{"compound": "Li2SrSiO4", "space_group": "P3121", "method": "HSE06", "calculated lowest direct bandgap [eV]": 6.68, "calculated band gap with SOC [eV]": 6.47}
{"compound": "Cs6O(AsO4)Br", "space_group": "#216", "method": "HSE06", "calculated lowest direct bandgap [eV]": 3.26, "calculated band gap with SOC [eV]": 3.13}
{"compound": "CoP2", "space_group": "P21/c", "method": "HSE06", "calculated lowest direct bandgap [eV]": 0.77, "calculated band gap with SOC [eV]": 0.77, "measured": "band gap = 0.34 eV (powder, temperature dependence of resistivity)"}
{"compound": "K2LiCu3F12", "space_group": "C2", "method": "HSE06", "calculated lowest direct bandgap [eV]": 3.07}
{"compound": "K3NaP2O6F2", "space_group": "#164", "method": "HSE06", "calculated lowest direct bandgap [eV]": 6.51, "calculated band gap with SOC [eV]": 6.51}
{"compound": "LaAg(CO3)2", "space_group": "#15", "method": "HSE06", "calculated lowest direct bandgap [eV]": 4.99, "calculated band gap with SOC [eV]": 4.92}
{"compound": "Ag2Rh3O8", "space_group": "#12", "method": "HSE06", "calculated lowest direct bandgap [eV]": 0.61}
{"compound": "C9H10ClNO5S", "space_group": "P-1", "method": "HSE06", "calculated lowest direct bandgap [eV]": 3.04, "calculated band gap with SOC [eV]": 3.04}